Calculated properties

| formula | symmetry | system | functional | remark | result | lab value |
|---|---|---|---|---|---|---|
| chalcopyrite CuInS₂ | - | - | r²SCAN | - | lattice constant a 5.521 Å; lattice constant c 11.13 Å; density 4.748 g/cm³; mean distance to the nearest neighbour 2.356 Å; shortest distance between two atoms 2.311 Å | a = 5.527, c = 11.149 Å (powder X-ray diffraction), density = 4.75 g/cm³ (chalcopyrite) |
| C5 Si4 Ta1 | P3m1, trigonal | - | DFT-LDA | - | density of states within about 0.4 eV of the Fermi level 0.222 states/eV per atom | - |
| Sc2OSSe | P63mc | (11-20) surface, 5.3 Å film | GGA-PBEsol | - | electron affinity 3.60 eV | - |
| anhydrite II (CaSO₄) | - | (001)-oriented surface, 3.5 Å film | r²SCAN | - | mean distance to the nearest neighbour 1.633 Å; distance between the film's outermost nuclei 2.379 Å; shortest distance between two atoms 1.469 Å | - |
| NbNi2Al | Fm-3m | - | GGA-PBEsol | - | volume 13.0 Å³ per atom | - |
| (100) Al1 Cu3 surface | Pmmn, orthorhombic | 8.5 Å film | GGA-PBE | - | work function 4.73 eV | - |
| Rh | Fm-3m | (110) surface, 8.0 Å film | GGA-PBEsol | - | mean distance to the nearest neighbour 2.564 Å; distance between the film's outermost nuclei 6.428 Å; shortest distance between two atoms 2.541 Å | - |
| (001) Si-II surface | - | 16.5 Å film | revPBE | doubtful: it includes the strain energy of another functional's geometry | surface energy 0.96 J/m² | Si (Fd-3m): surface energy = 1.24 J/m² |
| Mg1 Sc7 | P6̄m2, hexagonal | - | DFT-LDA | - | formation energy 0.03 eV per atom | - |
| WZ InP | - | neutral antisite indium on the phosphorus sublattice, 36-atom cell, In-rich | SevenNet-l3i5+D3(BJ) (machine-learned potential) | - | formation energy 1.44 eV | - |
| Mo1 Se4 W1 | Pmmn, orthorhombic | sheet, 5 layers | GGA-PBE | - | electron affinity 4.00 eV | - |
| (112̄0) Al2 Ga1 Sb3 surface | P3m1, trigonal | 6.5 Å film | WC | doubtful: it includes the strain energy of another functional's geometry | surface energy 0.65 J/m² | - |